Calculated properties

Q: What does DFT-HSE06 give for MoCs2OCl5 [I4mm]?
A: The calculated bandgap is 2.7 eV.

Q: What does DFT-PBEsol give for Cu4Ag3(11-20) [R-3m] (5.5 Å thick film)?
A: The calculated bandgap is 0.0 eV.

Q: What does N12-SX give for SrTe2(100) [I4/mcm] (3.5 Å thick film)?
A: The calculated bandgap is 1.6 eV.

Q: What does rev-vdW-DF2 give for SnSeTe(010) [Pnma] (6.0 Å thick film)?
A: The calculated bandgap is 0.4 eV.

Q: What does RS-DDH give for At2BrCl5 [Cm]?
A: The calculated bandgap is 2.4 eV.

Task: estimate the rVV10 result for SnNaBr3 [Cmc21].
Answer: calculated bandgap 2.2 eV

Task: estimate the HSEsol result for Ga4SiGeTe2 [I-4].
Answer: calculated bandgap 1.2 eV

Task: estimate the DFT-PBEsol result for MnCr2Ta3 [Cmmm].
Answer: calculated bandgap 0.0 eV

Task: estimate the HSE12s result for PbFCl-type LaSF.
Answer: calculated bandgap 2.3 eV
In experiments on LaSF (P4/nmm), the band gap is 2.71 eV (powder, diffuse reflectance).

Task: estimate the DFT-PBEsol result for CdO [P63/m] (remark: doubtful: the gap is so narrow that the bands may be crossed or inverted).
Answer: calculated bandgap 0.1 eV
In experiments on CdO (Fm-3m), the optical gap is 2.2 eV.

Task: estimate the DFT-PBEsol result for Ir2ZrCa(110) [P4/mmm] (4.5 Å thick film).
Answer: calculated bandgap 0.0 eV

Task: estimate the DFT (LDA) result for a freestanding sheet of Nb2PtS6 [C2/m] (N = 2 layers).
Answer: calculated bandgap 0.0 eV

Task: estimate the DFT-r2SCAN result for the (10-10) surface of Ni2Zn2Ge [P-3m1] (3.4 Å film).
Answer: calculated bandgap 0.0 eV

Task: estimate the HSE06+D3(BJ) result for HfTaS2Se2 [C2/m].
Answer: calculated bandgap 0.0 eV

Task: estimate the DFT-HSE06 result for GaRhSr(100) [P4/nmm] (17.4 Å thick film).
Answer: calculated bandgap 0.0 eV

Task: estimate the DFT-HSE06 result for Ti5GeSb2(101) [I4/mcm] (4.6 Å thick film).
Answer: calculated bandgap 0.0 eV

Q: What does OFR2 give for the (100) surface of TiAg4 [I4/m] (12.8 Å film)?
A: The calculated bandgap is 0.0 eV.

Task: estimate the SCAN+rVV10 result for the (010) surface of La6RuTe5 [C2/m] (13.4 Å film).
Answer: calculated bandgap 0.0 eV

Q: What does DFT-HSE06 give for the (100) surface of Na2HgSnSe4 [I-4] (13.5 Å film)?
A: The calculated bandgap is 2.2 eV.

Task: estimate the HSEsol result for Ni3Nb [P63/mmc].
Answer: calculated bandgap 0.0 eV

Task: estimate the DFT-HSE06 result for the (010) surface of AgInSeTe [Cc] (4.4 Å film).
Answer: calculated bandgap 2.5 eV

Q: What does HISS give for a sheet of ZrSnS2Se2 [Pmn21] (1 layer)?
A: The calculated bandgap is 1.0 eV.

Task: estimate the DFT-HSE06 result for the (010) surface of Ga [Cmcm] (8.0 Å film).
Answer: calculated bandgap 0.0 eV
Experiment gives bulk Ga (Cmce) a band gap of 0 eV (a metal, no gap).

Q: What does HISS give for a freestanding sheet of SnGeO3 [R-3] (1L)?
A: The calculated bandgap is 5.1 eV.

Task: estimate the DFT-PBEsol result for ZnAu3Y4(110) [P4/mmm] (10.1 Å thick film).
Answer: calculated bandgap 0.0 eV

Task: estimate the DFT-HSE06 result for aragonite CaCO3 [Pnma].
Answer: calculated bandgap 6.3 eV

Q: What does HSEsol give for Pd2SeS [P42]?
A: The calculated bandgap is 0.5 eV.

Q: What does DFT-r2SCAN give for PtSe2 [C2/m]?
A: The calculated bandgap is 0.2 eV.
When PtSe2 (1T, P-3m1) is measured, the band gap is 0.62 eV (film, bilayer, scanning tunneling spectroscopy).

Task: estimate the r2SCAN0 result for GaAl2InAs2P2 [Pmm2].
Answer: calculated bandgap 2.6 eV

Q: What does HISS give for the (100) surface of BaRh2Zn2 [I4/mmm] (11.2 Å film)?
A: The calculated bandgap is 0.0 eV.

Task: estimate the DFT-PBEsol result for SnLi2F6(001) [P42/mnm] (9.2 Å thick film).
Answer: calculated bandgap 5.3 eV

Task: estimate the HSE06@PBE result for RuSe2 [Pa-3].
Answer: calculated bandgap 1.2 eV
Experimentally, RuSe2 (Pa-3) has an optical gap of 1.0 eV (298 K).